KInMo2O8 in P-3m1; DFT-HSE06; calculated E_gap: 5.8 eV
Al3InSb2As2 in R3m, No. 160, -0.75% biaxial strain in the (0001) plane; DFT-HSE06; calculated E_gap: 0.4 eV
MnGa4 in Im-3m, -1% biaxial strain in the (110) plane; MVS (remark: not the ground state); calculated E_gap: 0.0 eV; vs experiment: unstrained MnGa4 (Im-3m): band gap 0 eV (a metal, no gap)
Ga2Ba3Ge2 in Immm, No. 71, +1.2% biaxial strain in the (001) plane; DFT-r2SCAN; calculated E_gap: 0.0 eV
Ca2AuO2I in R-3m, +0.75% biaxial strain in the (10-10) plane; DFT-PBEsol; calculated E_gap: 2.0 eV
IrSbTe in P213, No. 198, +1% biaxial strain in the (111) plane; DFT-r2SCAN; calculated E_gap: 0.9 eV
AlFeNaH6 in P312, No. 149, -1.5% biaxial strain in the (0001) plane; TASK; calculated E_gap: 2.0 eV
Mg2Zn2Se3Te in P3m1; PBEsol0; calculated E_gap: 2.2 eV